{"formula": "Rb3BaGd2Lu2O7N", "sg": "Cm, monoclinic", "xc": "r²SCAN+rVV10", "modulus of elasticity in shear [GPa]": 57, "Young's modulus [GPa]": 144}
{"formula": "Ba5SrMg2Si4O16", "sg": "P3m1", "xc": "DFT-r2SCAN", "V/N [Å^3/atom]": 13.9}
{"formula": "Sc4RuPd3", "sg": "P4/mmm, tetragonal", "xc": "DFT-r2SCAN", "net magnetization [Bohr magnetons per atom]": 0.00}
{"formula": "Ga3AsSe3", "sg": "Pc, monoclinic", "xc": "derived from HSE06, and from the study of doping limits (r²SCAN+rVV10, against HSE06's band edges)", "energy span from the hole-doping limit to the electron-doping limit [eV]": 1.23}
{"formula": "BaRuO3", "sg": "Pna2_1, orthorhombic", "xc": "r²SCAN+U", "net magnetization [Bohr magnetons per atom]": 0.00, "measured": "BaRuO3 (3C cubic perovskite, Pm-3m): saturation moment per atom 0.16 μB"}
{"formula": "Hf3Zr2Hg2C2N2", "sg": "R-3m", "case": "(0001) surface, slab: large", "xc": "BEEF-vdW, on RPBE's structures", "O adsorption energy (BEEF-vdW) [eV]": 1.58}
{"formula": "Ge5Se4S", "sg": "C2/m, monoclinic", "xc": "HSEsol", "density [g cm⁻³]": 5.62, "energy above the lowest-energy combination of other phases [meV/atom]": 81}
{"formula": "Ba2RuTaO6(100)", "sg": "Fm-3m, cubic", "xc": "DFT-r2SCAN", "surface formation energy [J/m^2]": 1.28}
{"formula": "Zr2O", "sg": "Pnnm", "xc": "DFT-r2SCAN", "V/N [Å^3/atom]": 15.9}
{"formula": "BaSn2Bi(10-11)", "sg": "R-3m, rhombohedral", "xc": "r²SCAN+rVV10", "workfunction [eV]": 2.89}
{"formula": "CuPd(HCO3)(NO3)3(100)", "sg": "P2_1, monoclinic", "xc": "r²SCAN+U+rVV10", "surface formation energy [J/m^2]": 0.12}
{"formula": "CaNi9Al10", "sg": "P3m1, trigonal", "xc": "DFT-r2SCAN", "net magnetization [Bohr magnetons per atom]": 0.00}
{"formula": "HfV2C2(01-18)", "sg": "R-3m, rhombohedral", "xc": "DFT-r2SCAN", "workfunction [eV]": 3.72}
{"formula": "TiNb5C4", "sg": "C2/m", "xc": "DFT-r2SCAN", "V/N [Å^3/atom]": 12.9}
{"formula": "ZnH(OH)", "sg": "Pnma, orthorhombic", "case": "(100) face", "xc": "DFT-r2SCAN", "surface formation energy [J/m^2]": 0.11}
{"formula": "NaTa(BO3)2", "sg": "R-3, rhombohedral", "xc": "G₀W₀@r²SCAN", "theoretical G₀W₀ quasiparticle band gap [eV]": 6.76}
{"formula": "WO(P2O7)", "sg": "C2/m", "case": "(100) surface", "xc": "r²SCAN+rVV10", "surface formation energy [J/m^2]": 0.15}
{"formula": "Ba3Zr3O8", "sg": "P4/mmm, tetragonal", "xc": "DFT-r2SCAN", "surface energy γ of the lowest-energy face in its most stable termination [J/m^2]": 0.40}
{"formula": "La2S3", "sg": "Ia-3, cubic", "xc": "r²SCAN+rVV10", "V/N [Å^3/atom]": 30.1, "measured": "La2S3 (Pnma): volume 25.78 Å³/atom (diffraction)"}
{"formula": "CaTe", "sg": "P6_3/mmc, hexagonal", "xc": "DFT-r2SCAN", "net magnetization [Bohr magnetons per atom]": 0.00}
{"formula": "BAs(11-20)", "sg": "P6_3mc, hexagonal", "xc": "r²SCAN+rVV10", "surface formation energy [J/m^2]": 1.67}
{"formula": "NaCuTiO3", "sg": "C2/m", "xc": "DFT-r2SCAN", "E_f [eV/atom]": -2.25}
{"formula": "NaCaHO", "sg": "P4/nmm", "xc": "r²SCAN+rVV10", "theoretical energy band gap [eV]": 4.33}
{"formula": "La2Pd", "sg": "Fd-3m", "xc": "DFT-r2SCAN", "density [g cm⁻³]": 7.20, "energy above the lowest-energy combination of other phases [meV/atom]": 81, "cohesive energy E_c [eV/atom]": 4.49, "density of states at the Fermi energy [per eV per atom]": 0.84}